DFT results

Task: estimate the PET-MAD-S 1.6 (machine-learned potential) result for In6S7 in P21/m.
Answer: volume 23 Å³ per atom
When it is measured, the volume is 22.86 Å³/atom (diffraction).

Task: estimate the PET-OMat-S (machine-learned potential) result for Y2RuZnC in P4/mmm (under biaxial strain of +1% in the (100) plane).
Answer: volume 19 Å³ per atom

Q: What does r2SCAN give for wolframite-type ZnWO4?
A: The volume is 11 Å³ per atom.
When it is measured, the volume is 11.03 Å³/atom (diffraction).

Task: estimate the PBEsol result for Pd3Cu7 in C2/m (-2.4% axial strain in the [001] direction).
Answer: volume 12 Å³ per atom

Task: estimate the PET-MAD-S 1.6+D3(BJ) (machine-learned potential) result for GaAl3BAs5 in R3m (R3m ordering, 21% unlike pairs).
Answer: volume 21 Å³ per atom

Q: What does rev-vdW-DF2 give for V3Se2Te4 in P3m1 (FM state)?
A: The volume is 24 Å³ per atom.

Task: estimate the MACE-MPA-0 (machine-learned potential) result for AgCu3Al3 in I4mm.
Answer: volume 14 Å³ per atom

Task: estimate the PBEsol result for Ca3Mn2N4 in C2/m (ISPIN = 1).
Answer: volume 13 Å³ per atom

Q: What does PBEsol give for Ti8AgPdZn2 in I4/mmm?
A: The volume is 16 Å³ per atom.

Q: What does PBEsol give for SrLa2Te2F4 in I4/mmm (+2% axial strain in the [001] direction)?
A: The volume is 21 Å³ per atom.

Q: What does rVV10 give for C10H10At2N2Pd in C2/m?
A: The volume is 13 Å³ per atom.

Q: What does r2SCAN+D3(BJ) give for PbH3F2NOS in P-1 (external pressure of 0.5 GPa)?
A: The volume is 14 Å³ per atom.

Task: estimate the AM05 result for SrAg3Al2 in P6/mmm (-3% uniaxial strain along [0001]).
Answer: volume 20 Å³ per atom

Task: estimate the PBE+U result for V2In3O9 in P21.
Answer: volume 13 Å³ per atom

Task: estimate the PET-OMat-S (machine-learned potential) result for Sc5Sb4Te in I4/m.
Answer: volume 26 Å³ per atom

Task: estimate the r2SCAN result for YCuSi in P4/nmm (external pressure of 6 GPa).
Answer: volume 17 Å³ per atom
In experiments on YCuSi (P63/mmc) at ambient pressure, the volume is 18.49 Å³/atom (diffraction).

Q: What does r2SCAN give for LaRhSi2 in Cmcm (+1% uniaxial strain along [010])?
A: The volume is 19 Å³ per atom.

Task: estimate the PBEsol result for AgAu3Bi4O8 in Imm2.
Answer: volume 18 Å³ per atom

Task: estimate the r2SCAN result for Ba3Ga2Ge2 in Immm (under biaxial strain of -2.4% in the (001) plane).
Answer: volume 30 Å³ per atom

Task: estimate the PET-OMat-S (machine-learned potential) result for RhPtAl2 in P4/mmm.
Answer: volume 14 Å³ per atom

Task: estimate the SG4 result for NiAs-type IrSn.
Answer: volume 19 Å³ per atom
Experiment gives it a volume of 19.05 Å³/atom (diffraction).

Task: estimate the r2SCAN result for FeMg6Ge2 in P-62m (under biaxial strain of -1.5% in the (11-20) plane).
Answer: volume 18 Å³ per atom

Task: estimate the PBEsol result for Ru3Ni3Ge2Si2 in Cm (under biaxial strain of +1% in the (010) plane).
Answer: volume 14 Å³ per atom

Task: estimate the r2SCAN result for RuCuAl3 in I4mm.
Answer: volume 14 Å³ per atom

Q: What does PBEsol give for Au3Ni5 in I-4m2 (ISPIN = 1)?
A: The volume is 13 Å³ per atom.

Task: estimate the PBEsol result for Ca6Cd2N in Fm-3m (under biaxial strain of +1% in the (111) plane).
Answer: volume 28 Å³ per atom

Task: estimate the r2SCAN+D3(BJ)+SOC result for Na5NpO6 in C2/m (under biaxial strain of +1.5% in the (100) plane).
Answer: volume 13 Å³ per atom
Experimentally, unstrained Na5NpO6 (C2/m) has a volume of 13.07 Å³/atom (298 K, diffraction).

Task: estimate the rVV10 result for C4H6N6O3 in C2/c (under biaxial strain of -2.4% in the (001) plane).
Answer: volume 9 Å³ per atom
As measured, unstrained C4H6N6O3 (C2/c) has a volume of 9.76 Å³/atom (100 K, diffraction).

Q: What does PBEsol give for PbSnO3 in P4mm?
A: The volume is 14 Å³ per atom.
Experimentally, PbSnO3 (Fd-3m) has a volume of 15.39 Å³/atom (diffraction).

Task: estimate the PBEsol result for ordered Hg0.6Zn0.4S in I-4m2 (+1% axial strain in the [001] direction).
Answer: volume 23 Å³ per atom

Q: What does PET-OMAD-S (machine-learned potential) give for In8AlGaAs10 in Cm (-2% uniaxial strain along [010])?
A: The volume is 27 Å³ per atom.

Task: estimate the PBEsol result for NbMoB2 in Amm2.
Answer: volume 11 Å³ per atom